PBE+U run on monoclinic Gd₂W₃Si₄ [P2₁/c, No. 14] finished: net magnetization = 1.56 μ_B/atom
r2SCAN+rVV10 run on hexagonal MoPI [P6̄m2, No. 187] finished: net magnetization = 0.38 μ_B/atom
PBE run on La3YMn4Ge4 [P4mm] finished: net magnetization = 0.00 μ_B/atom
PBE+U run on monoclinic Ca₃RuCrO₆ [C2/c, No. 15] finished: net magnetization = 0.18 μ_B/atom
PBE+U run on trigonal BaGe₂V₂O₈ [P3̄m1, No. 164] finished: net magnetization = 0.31 μ_B/atom
PBE run on awaruite (Ni₃Fe) finished: net magnetization = 1.19 μ_B/atom [measured: saturation moment per atom = 1.183 μB (magnetic induction)]
r²SCAN run on L10 FeNi [P4/mmm, No. 123] finished: net magnetization = 1.71 μ_B/atom [measured: Fe0.5Ni0.5 (alloy, Fm-3m): saturation moment per atom = 1.69 μB (experimental value quoted from Swartzendruber et al.)]
revTPSS run on monoclinic Nb₂MoVO₈ [Pm, No. 6] finished: net magnetization = 0.18 μ_B/atom
LDA run on hexagonal VReSe₄ [P6̄m2, No. 187], pressure: 4.5 GPa finished: net magnetization = 0.00 μ_B/atom
RPBE run on alpha-elemental iron finished: net magnetization = 2.30 μ_B/atom [measured: saturation moment per atom = 2.22 μB (magnetization)]
r²SCAN run on cubic NiGaAs [F4̄3m, No. 216], using the NiSiAs cell parameters finished: net magnetization = 0.00 μ_B/atom
PBEsol run on tetragonal TaNb₄VN₆ [P4/mmm, No. 123], pressure: 2.5 GPa finished: net magnetization = 0.06 μ_B/atom